Computed values

Formula & Symmetry & Functional & Volume [Å3/atom] & experiment \\
\hline
Fe2CoNi3 & P-3m1 & EAM (force field) & 11 & - \\
Ga$_{2}$InP$_{2}$As & Pmm2, No. 25 & PET-OMat-S (machine-learned potential) & 24 & - \\
SrRhCoAs$_{2}$ & I$\bar{4}$m2, No. 119 & DFT-PBEsol & 18 & - \\
SrThBr$_{6}$ & Pmma, No. 51 & rVV10 & 30 & - \\
Zn$_{7}$S$_{3}$Te$_{4}$ & Imm2, No. 44 & DFT-PBEsol & 24 & - \\
CsTaAs$_{2}$O$_{8}$ & C2/m, No. 12 & DFT-r2SCAN & 18 & - \\
Al2TeS & P4/mmm & HSEsol & 21 & - \\
D024 ZrPd$_{3}$ & - & HISS & 16 & volume 15.74 Å³/atom (diffraction) \\
Sn$_{2}$SiSe$_{3}$S & Cm, No. 8 & DFT-r2SCAN & 30 & - \\
Nb3In & P4/mmm & HISS & 19 & Nb3In (Pm-3n): volume 18.64 Å³/atom (diffraction) \\
Ga2NP & Cm & PET-MAD-S 1.6 (machine-learned potential) & 15 & - \\
CoNbGe$_{2}$ & P4/nmm, No. 129 & DFT-PBEsol & 14 & - \\
Ca2In2S5 & P-3m1 & r2SCAN+D3(BJ) & 25 & - \\
HfIn$_{2}$ & I4$_{1}$/amd, No. 141 & DFT-r2SCAN & 22 & - \\
Ta$_{5}$Pd & P4/mmm, No. 123 & r2SCAN+rVV10 & 17 & - \\
Li$_{2}$ZrCoCu$_{2}$Al$_{3}$ & Amm2, No. 38 & DFT-HSE06 & 15 & - \\
Al5PSb4 & Imm2 & DFT-PBEsol & 27 & - \\
SbAsN$_{2}$O$_{2}$ & P1, No. 1 & DFT-PBEsol & 17 & - \\
HfN & P63/mmc & DFT-r2SCAN & 12 & HfN (Fm-3m): volume 11.53 Å³/atom (diffraction) \\
As$_{3}$PTe$_{6}$ & Cm, No. 8 & vdW-DF3-opt1 & 27 & - \\
La$_{3}$In$_{2}$Ge & P$\bar{3}$m1, No. 164 & DFT-r2SCAN & 29 & - \\
CsC & Pnma, No. 62 & DFT-r2SCAN & 32 & - \\
CsNaCuP & P2$_{1}$/m, No. 11 & MACE-MPA-0 (machine-learned potential) & 29 & - \\
CaTcF6 & Fm-3m & SevenNet-l3i5 (machine-learned potential) & 19 & - \\